Simulation summary

| Formula | Symmetry | Case | Functional | Result | expt. |
|---|---|---|---|---|---|
| beta-zirconium(IV) molybdate | - | +2% uniaxial deformation along [100] | DFT-r2SCAN | a-axis length 11.71 Å; cell length b 7.806 Å; lattice parameter c 7.487 Å; theoretical density 4.749 g/cm3; nearest-neighbor distance averaged over all atoms 1.828 Å; shortest center-to-vertex distance in the Mo coordination polyhedron 1.683 Å | ZrMo2O8 (C2/c): a = 11.424, b = 7.93, c = 7.461 Å (single crystal, 293 K, single-crystal X-ray diffraction, on the paper's own axes); unstrained ZrMo2O8 (monoclinic, C2/c): density = 4.771 g/cm³ (powder, X-ray density, X-ray diffraction) |
| CaCu₂S₂ | P3̄m1, trigonal | - | DFT-HSE06 | a-axis length 3.933 Å; lattice parameter c 6.520 Å; theoretical density 4.396 g/cm3; nearest-neighbor distance averaged over all atoms 2.484 Å; S–neighbour distance averaged over the 4 closest atoms 2.402 Å | a = 3.94, c = 6.523 Å (single crystal, single-crystal X-ray diffraction) |
| InGaAlAs₃ | Pmm2, orthorhombic | - | DFT-r2SCAN | a-axis length 4.109 Å; cell length b 12.34 Å; lattice parameter c 5.815 Å; theoretical density 4.913 g/cm3; nearest-neighbor distance averaged over all atoms 2.486 Å | - |
| ZrSn₂S₂Se₄ | C2/m, monoclinic | pressure: 0.5 GPa | r²SCAN+D3(BJ) | a-axis length 13.98 Å; cell length b 3.748 Å; lattice parameter c 8.772 Å; theoretical density 5.280 g/cm3; nearest-neighbor distance averaged over all atoms 2.636 Å; shortest center-to-vertex distance in the Zr coordination polyhedron 2.687 Å | - |